Simulation summary

We ran DFT (r2SCAN) on La3B2 (space group P4/mbm) and found that its volume per atom is 23 A^3/atom.
We ran r2SCAN+U on BaFe2TiO6 (space group C2/c) and found that its volume per atom is 13 A^3/atom.
We ran r2SCAN+U+rVV10 on CrTiF8 (space group I41/a) and found that its volume per atom is 12 A^3/atom.
When LaHfCoSi (space group P4/nmm) is calculated with DFT (r2SCAN), the volume per atom is 23 A^3/atom.
When NaScTe2 (space group P63/mmc) is calculated with r2SCAN+rVV10, the volume per atom is 29 A^3/atom.
We ran DFT (r2SCAN) on Ti2MoN4 (space group Cm) and found that its volume per atom is 10 A^3/atom.
When MnGaB (space group Cmcm) is calculated with DFT (r2SCAN), the volume per atom is 11 A^3/atom.
We ran DFT (r2SCAN) on AgGaS2 (space group P63/mmc) and found that its volume per atom is 18 A^3/atom. When AgGaS2 (I-42d) is measured, the volume is 21.15 Å³/atom (diffraction).